When antiperovskite La3InN (Pm-3m) is calculated with GGA-PBE, the cell volume per atom is 27.2 A^3/atom. In the lab, it shows a volume of 26.96 Å³/atom (diffraction).